evGW@r²SCAN run on Ca3SiO (Imma, orthorhombic), uniaxial strain ε = -2% along [100] finished: calculated smallest direct gap = 0.892 eV [experiment: unstrained Ca3SiO (Imma): band gap 0.87 eV (powder, diffuse reflectance)]
r²SCAN run on Nb2SbO7F (Cmmm) finished: calculated smallest direct gap = 2.769 eV
r²SCAN+D3(BJ) run on C8H6N2S6 (P21/c, monoclinic) finished: calculated smallest direct gap = 0.849 eV
LC-ωPBE run on Ba4Ta2O9 (P63/m), +2.4% uniaxial strain along [1-100], other dimensions held finished: calculated smallest direct gap = 10.96 eV
HSE12s run on KBa2O6I (R-3, rhombohedral), uniaxial strain ε = -0.8% along [11-20] (remark: doubtful: the cells may differ in a second way, such as a distortion that only some of them made, so their differences needn't come from the stated change) finished: calculated smallest direct gap = 5.536 eV
GW (G0W0 from r²SCAN) run on KNbO3 (P4mm, tetragonal) finished: calculated smallest direct gap = 3.922 eV
evGW@r²SCAN run on GeCl2F (I4/mmm, tetragonal) finished: calculated smallest direct gap = 4.572 eV
GW (G0W0 from HSE06) run on beta-InSe (P63/mmc), started as P63/mmc finished: calculated smallest direct gap = 1.552 eV [experiment: band gap 1.28 eV]
evGW0@PBEsol run on TiSn2O6 (P-31m, trigonal) finished: calculated smallest direct gap = 4.662 eV
HSE06 run on delafossite YCuO2 (R-3m, rhombohedral), +1.2% (10-10) biaxial strain finished: calculated smallest direct gap = 4.093 eV, energy relative to the unstrained cell = 3.249 meV/atom, mean in-plane stress, positive in tension = 3.056 GPa
mTASK run on Nb2O5 (Pmma, orthorhombic) finished: calculated smallest direct gap = 3.001 eV [experiment: Nb2O5 (orthorhombic, Pbam): band gap 3.5 eV]
MN12-SX run on ScInSe3 (P2/m, monoclinic) finished: calculated smallest direct gap = 0.573 eV
HSE06 run on BaCa4Te3Se2 (Cm), +1.2% biaxial strain in the (010) plane finished: calculated smallest direct gap = 2.764 eV, hole mass (harmonic mean over directions) = 0.388 m_e, energy relative to the unstrained cell = 2.220 meV/atom, mean in-plane stress, positive in tension = 0.912 GPa
HSE06 run on CsNaZnS2 (C2/c), -1.5% uniaxial strain along [100] finished: calculated smallest direct gap = 3.537 eV, hole mass (harmonic mean over directions) = 0.870 m_e, energy relative to the unstrained cell = 0.353 meV/atom, uniaxial stress, positive in tension = -0.236 GPa
GW (G0W0 from r²SCAN) run on SrYAuS3 (Cmcm) finished: calculated smallest direct gap = 2.671 eV
HSE06+D3 run on ZrTeSe4 (C2/m, monoclinic), -1.5% (100) biaxial strain finished: calculated smallest direct gap = 1.050 eV, hole mass (harmonic mean over directions) = 0.220 m_e, energy relative to the unstrained cell = 4.852 meV/atom, mean in-plane stress, positive in tension = -1.905 GPa
B3LYP run on CuAlTe2 (I-42d, tetragonal), +3% (001) biaxial strain finished: calculated smallest direct gap = 2.340 eV [experiment: unstrained CuAlTe2 (I-42d): band gap 2.06 eV]
DD-RSH-CAM run on alpha-cristobalite SiO2 (P41212), +4.5% shear strain between [001] and [110] finished: calculated smallest direct gap = 10.73 eV [experiment: unstrained SiO2 (P42/mnm): optical gap 8.75 eV (single crystal, 290 K, optical absorption threshold)]
r²SCAN run on Cu2ZnSiTe3S (Pc, monoclinic), fixed Cu2CdSiTe3S cell finished: calculated smallest direct gap = 0.495 eV
DSH run on C12H12Cl12 (P-1, triclinic) finished: calculated smallest direct gap = 8.180 eV
GW (G0W0 from PBEsol) run on Hf2PtS2Se4 (Cm, monoclinic), uniaxial strain ε = +2% along [001] finished: calculated smallest direct gap = 1.604 eV
HSE06 run on PdGeS2Se (C2/m, monoclinic), +1.5% (010) biaxial strain finished: calculated smallest direct gap = 2.378 eV
DD-r²SCANH run on CCl2F2 (Fdd2, orthorhombic) finished: calculated smallest direct gap = 10.24 eV
rev-vdW-DF2 run on Hg3GeO4 (P1, triclinic), ε_biax = +1.5% in the (100) plane, all other strains zero finished: calculated smallest direct gap = 2.000 eV
PBEsol run on CBr2Te4 (Pna21) finished: calculated smallest direct gap = 0.792 eV
CAM-B3LYP run on Cu2ZnTiS2Se2 (Fmm2, orthorhombic) finished: calculated smallest direct gap = 4.372 eV
DD-RSH-CAM run on Na9NTe3 (Pm-3m, cubic) finished: calculated smallest direct gap = 1.863 eV
HSE06 run on Fr2TiH6 (P-3m1, trigonal), fixed Fr2HfH6 cell finished: calculated smallest direct gap = 3.022 eV, shear modulus (Hill average) = 4.84 GPa, Young's modulus (Hill average) = 12.09 GPa, elastic constant C11 = 22.84 GPa, elastic constant C12 = 7.51 GPa, elastic constant C13 = 2.38 GPa
r²SCAN run on CuCPS (R3m, rhombohedral) finished: calculated smallest direct gap = 1.956 eV
PBEsol0 run on MgCu2GeSe4 (I-42m) finished: calculated smallest direct gap = 1.764 eV
evGW0@r²SCAN run on C9H11NO3 (P1, triclinic) finished: calculated smallest direct gap = 6.335 eV
ωB97X run on Ag2SiS3 (P21/c, monoclinic), uniaxial strain ε = +2% along [010] finished: calculated smallest direct gap = 7.453 eV